First-principles data

ScZrRuAg(110) surface (space group P4mm), 6.7 Å thick by HSEsol+SOC → density of states within about 0.2 eV of the Fermi level 0.550 states/eV per atom
Au5In2Sb2(11-20) surface (space group P-3m1), 8.2 Å thick by HSE → density of states within about 0.2 eV of the Fermi level 0.341 states/eV per atom
Hf3Cr2N5 (space group I4/mmm) by r²SCAN+rVV10 → density of states within about 0.2 eV of the Fermi level 0.302 states/eV per atom, spin polarisation near the Fermi level 28.34 %, largest spin moment on one atom 2.860 μB
Hf5Zn(110) surface (space group P4/mmm), 8.9 Å thick by r²SCAN+D3(BJ) → density of states within about 0.2 eV of the Fermi level 1.246 states/eV per atom
Mg3Zn2In (space group P4/mmm), (110) surface, 4.6 Å film by r²SCAN+SOC (remark: doubtful) → density of states within about 0.2 eV of the Fermi level 0.500 states/eV per atom
RuNi2Cu2 (space group R-3m) by LDA → density of states within about 0.2 eV of the Fermi level 0.881 states/eV per atom
PrMnSi (space group P4/nmm) by HISS → density of states within about 0.2 eV of the Fermi level 0.481 states/eV per atom, spin polarisation near the Fermi level -20.28 %, largest spin moment on one atom 3.692 μB; vs experiment: PrMnSi (Pmmn): ordered moment 2.86 μB (for Mn, 2 K, neutron powder diffraction)
Fe2CuAl3 (space group P4/mmm), (110) surface, 6.1 Å film by HSE → density of states within about 0.2 eV of the Fermi level 0.211 states/eV per atom, spin polarisation near the Fermi level 4.92 %, largest spin moment on one atom 2.804 μB
BaFeRhAs2(100) surface (space group I-4m2), 4.0 Å thick by mTASK (remark: doubtful) → density of states within about 0.2 eV of the Fermi level 0.233 states/eV per atom, spin polarisation near the Fermi level 75.11 %
PdBr3 (space group C2/m), two-dimensional crystal, 1 monolayer by r²SCAN+D3(BJ)-ATM (remark: doubtful: the average over energy may be far from the value at the Fermi level itself, and can even change the other way) → density of states within about 0.2 eV of the Fermi level 1.458 states/eV per atom
dititanium carbide (Ti2C) (space group Pnma), (100) facet, 9.9 Å thick by BEEF-vdW → density of states within about 0.2 eV of the Fermi level 0.925 states/eV per atom
TbTi2Ga4(101) surface (space group I4/mmm), 4.2 Å thick by HSE → density of states within about 0.2 eV of the Fermi level 0.442 states/eV per atom, spin polarisation near the Fermi level -4.15 %, largest spin moment on one atom 6.028 μB
La2FePdO6 (space group R-3) by GGA-PBEsol (remark: not the ground state) → density of states within about 0.2 eV of the Fermi level 0.344 states/eV per atom, spin polarisation near the Fermi level -28.94 %, shear modulus (Hill average) 19.20 GPa, Young's modulus (Hill average) 55.17 GPa, elastic constant C11 225.0 GPa, elastic constant C12 151.6 GPa
BaIn4Sb2(010) surface (space group C2/m), 12.7 Å thick by r²SCAN → density of states within about 0.2 eV of the Fermi level 0.360 states/eV per atom
Ca5Mg4Al (space group P4/mmm), (110) surface, 8.2 Å film by GGA-PBEsol → density of states within about 0.2 eV of the Fermi level 0.913 states/eV per atom
SrCaSi4 (space group I-4m2) by LDA → density of states within about 0.2 eV of the Fermi level 0.276 states/eV per atom
Ti2NbAl3 (space group Cmmm), (100) surface, 9.9 Å film by r²SCAN → density of states within about 0.2 eV of the Fermi level 0.714 states/eV per atom
LuCd, (110) slab, about 13 Å thick, with indium in place of the outermost cadmium by r²SCAN → density of states within about 0.2 eV of the Fermi level 0.797 states/eV per atom
YCo2BGe(100) surface (space group I4mm), 7.4 Å thick by HSE → density of states within about 0.2 eV of the Fermi level 0.299 states/eV per atom
Mg8Rh2Au(001) surface (space group C2/m), 18.5 Å thick by GGA-PBEsol → density of states within about 0.2 eV of the Fermi level 0.441 states/eV per atom
SrAu2Ag2(100) surface (space group I4/mmm), 4.1 Å thick by optB88-vdW (remark: doubtful) → density of states within about 0.2 eV of the Fermi level 0.249 states/eV per atom
AgAl (space group C2/m), (100) surface, 4.1 Å film by r²SCAN (remark: doubtful) → density of states within about 0.2 eV of the Fermi level 0.431 states/eV per atom
Fe4Zn3 (space group I4/mmm), (101) surface, 8.6 Å film by HSE → density of states within about 0.2 eV of the Fermi level 0.374 states/eV per atom, spin polarisation near the Fermi level -28.14 %, largest spin moment on one atom 3.177 μB
Nb3Rh(110) surface (space group Fm-3m), 4.5 Å thick by BEEF-vdW → density of states within about 0.2 eV of the Fermi level 0.900 states/eV per atom
ZrV3C4(11-20) surface (space group R-3m), 4.5 Å thick by HSE12s → density of states within about 0.2 eV of the Fermi level 0.353 states/eV per atom
Pt2Ag3, (110) slab, ~9 Å thick ({210} of the parent cubic lattice), outermost Ag replaced by Au by GGA-PBEsol → density of states within about 0.2 eV of the Fermi level 0.594 states/eV per atom
Ti5RhCo4(101) surface (space group P4/mmm), 11.5 Å thick by r²SCAN (remark: doubtful) → density of states within about 0.2 eV of the Fermi level 0.715 states/eV per atom, spin polarisation near the Fermi level 32.23 %, largest spin moment on one atom 1.348 μB
Ca3Pd2Au, (110) slab, film thickness ~7 Å by HSE → density of states within about 0.2 eV of the Fermi level 0.264 states/eV per atom
ZrPd2Cu (space group I4/mmm), (100) surface, 7.9 Å film by GGA-PBEsol → density of states within about 0.2 eV of the Fermi level 0.888 states/eV per atom
CoPtPdNi(100) surface (space group I-4m2), 7.5 Å thick by SOGGA → density of states within about 0.2 eV of the Fermi level 1.495 states/eV per atom, spin polarisation near the Fermi level -65.87 %, largest spin moment on one atom 2.067 μB
Pd2ZnIn2, (100) slab, roughly 10 angstroms thick, using the ordered phase's crystallographic axes by HISS+SOC → density of states within about 0.2 eV of the Fermi level 0.347 states/eV per atom
MgScZr2 (space group P4mm), (110) surface, 11.1 Å film by r²SCAN → density of states within about 0.2 eV of the Fermi level 1.465 states/eV per atom